Simulation summary

DFT (r2SCAN) gives LaTiSb2 (lanthanum titanium antimonide) (P4/nmm) a N(E) within ~0.2 eV of E_F of 0.722 states/eV per atom.
MACE-MPA-0 (machine-learned potential) predicts that a neutral Cr_P center (9-fold site) in MgCr6P4 (magnesium chromium phosphide) (P-6m2) (33-atom simulation cell, with respect to the elemental phases) has a formation energy E_f of 2.28 eV.
DFT (r2SCAN) gives a neutral F_i center in CsScHgF6 (cesium scandium mercury fluoride) (P312) (27-atom simulation cell, with respect to the elemental phases) a formation energy E_f of 0.17 eV.
DFT (r2SCAN) gives a slab cut parallel to the (100) plane of Zr-Au-Al compound ZrAu2Al2 (~8 Å thick, outermost Al replaced by Sn) a N(E) within ~0.2 eV of E_F of 0.505 states/eV per atom.
r2SCAN+SOC predicts that Ta2MoSi2 (tantalum molybdenum silicide) (P4/mbm) has a V/N of 15.2 Å³ per atom.
PET-MAD-S 1.6+D3(BJ) (machine-learned potential) gives the (100) surface of BaBiS2F (P4/nmm) (10.3 Å film) a γ_surf of 0.69 J m⁻².
DFT-PBEsol predicts that a neutral v_Pd center (site 1 of 5) in V-Pd-Ga compound VPd14Ga (P4/mmm) (32-atom host supercell) has a N(E) within ~0.4 eV of E_F of 1.127 states/eV per atom.
PET-OMat-S (machine-learned potential) gives a neutral V_Pt center (7-fold site) in Ba-Pt-Pd compound Ba3Pt7Pd2 (C2/m) (36-atom simulation cell, with respect to the elemental phases) a formation energy E_f of 1.55 eV.
hybrid DFT (HSE06) gives an Ir_Nb center in fergusonite lanthanum orthoniobate (1 of 4 replaced) (remark: doubtful) a substitution energy of 9.14 eV.
DFT (r2SCAN) predicts that a Ta_Pb center in galena (lead sulphide) (1 of 16 replaced) (remark: doubtful: the moment doesn't fit the electron count, so bands are partly filled on this k-mesh) has a computed largest eigenvalue gap in the neighborhood of the Fermi level of 1.068 eV and a computed energy gap between occupied and unoccupied states of 0.000 eV. Experimentally, undoped PbS (Fm-3m) has a band gap of 0.41 eV (powder, diffuse reflectance).
MACE-MPA-0 (machine-learned potential) predicts that a neutral Y_Ga center in Y4Ga2O (yttrium gallium oxide) (I4/mmm) (35-atom simulation cell, with respect to the elemental phases) has a formation energy E_f of 3.04 eV.
DFT-PBEsol predicts that Au substituting for Cu (site 3 of 4) in NiCu3 (R-3m) (16.7% Au) has a N(E) within ~0.4 eV of E_F of 0.703 states/eV per atom.
DFT-PBEsol predicts that the (11-20) facet of Gd-Tl compound Gd2Tl (P63/mmc) (film thickness 5.4 Å) has a WF of 3.23 eV.
MS0 predicts that the (100) facet of Rh2LaB2N (I4/mmm) (film thickness 5.8 Å) (remark: doubtful: it includes the strain energy of another functional's geometry) has a γ_surf of 2.03 J m⁻².
hybrid DFT (HSE06) gives AlGa2B2P5 (Cm) a computed largest eigenvalue gap in the neighborhood of the Fermi level of 1.407 eV and a computed energy gap between occupied and unoccupied states of 1.407 eV.
hybrid DFT (HSE06) predicts that the (110) facet of Sc-Ni-Zn compound Sc3NiZn2 (P4/mmm) (film thickness 9.1 Å) (remark: doubtful: it includes the strain energy of another functional's geometry) has a γ_surf of 1.40 J m⁻².